Computed values

| Formula | Space group | System | Method | Average volume per atom [A^3/atom] | lab value |
|---|---|---|---|---|---|
| CdMg2O3 | P-3m1 | biaxial ε∥ = +0.8%, (10-10) plane | mBEEF | 11 | - |
| Zn2RhLa3 | P4/mmm | - | SG4 | 24 | - |
| ZrAuGa2 | P4/mmm | - | TM | 17 | - |
| HgMgS2 | P-4m2 | -2% uniaxial deformation along [100] | r²SCAN | 24 | - |
| WMo2Cr | F-43m | - | MACE-MPA-0 (machine-learned potential) | 15 | - |
| Ca2AuP | Fm-3m | - | LDA | 21 | - |
| Nb2Mo3N5 | P-6m2 | - | PET-MAD-S 1.6 (machine-learned potential) | 10 | - |
| Au3Ta | P-6m2 | - | MACE-MPA-0 (machine-learned potential) | 18 | - |
| Hf2S | P-3m1 | - | r²SCAN | 19 | - |
| GaSeF | R3m | under an applied pressure of 6 GPa | PET-OMAD-S+D3(BJ) (machine-learned potential) | 18 | - |
| CsRbNaAlH6 | F-43m | +0.5% biaxial strain in the (001) plane | GGA-PBEsol | 15 | - |
| half-Heusler ZnLiAs | - | under an applied pressure of 6 GPa | GGA-PBEsol | 16 | - |
| SnNbS2Se2 | P-6m2 | under an applied pressure of 0.5 GPa | LDA | 20 | - |
| C16 CuAl2 | - | - | OFR2 | 14 | volume = 14.96 Å³/atom (diffraction) |
| PbSrSSe | P4/mmm | - | GGA-PBEsol | 28 | - |
| GaAlPBi | P-4m2 | - | r²SCAN | 26 | - |
| InKSi | P-6m2 | - | GGA-PBEsol | 31 | - |
| Cd2MgS3 | P-3m1 | - | PBEsol+D3 | 19 | - |
| Ga2V3HfC2 | P3m1 | - | mBEEF | 13 | - |
| PtK2S2 | Cmc2_1 | - | r2SCAN+SOC | 25 | PtK2S2 (Immm): volume = 23.82 Å³/atom (diffraction) |
| NiGe | P213 | - | GGA-PBEsol | 13 | NiGe (Pnma): volume = 13.40 Å³/atom (diffraction) |
| MoTi2Ge2Si4 | C222 | - | r²SCAN | 14 | - |
| RhLiNa2H6 | P-3m1 | biaxial ε∥ = -0.8%, (0001) plane | HSE06 | 11 | - |
| Al4PAs2Sb | P-42m | +1.2% uniaxial deformation along [110] | PET-OMat-S (machine-learned potential) | 25 | - |
| CdMgSe2 | P-4m2 | biaxial ε∥ = +0.75%, (100) plane | r²SCAN | 28 | - |
| LaCu2In3 | P6/mmm | - | r²SCAN | 21 | - |
| MoKCs2F6 | Fm-3m | - | CHGNet 0.3.0 (machine-learned potential) | 21 | - |
| Cs2Pd2PtSe4 | Fmmm | -1.5% biaxial strain in the (010) plane | r2SCAN+D3(BJ) | 28 | - |
| Y6AlGaSe4 | C2/m | +1.5% biaxial strain in the (001) plane | HSE06 | 25 | - |
| CuSr2LiO4 | P4/mmm | - | PET-OMat-S+D3(BJ) (machine-learned potential) | 13 | - |
| PbSnSrRb2Se4 | Cm | - | PET-MAD-S 1.6 (machine-learned potential) | 34 | - |
| GeSiO4 | Cmmm | biaxial ε∥ = +2%, (001) plane | GGA-PBEsol | 9 | - |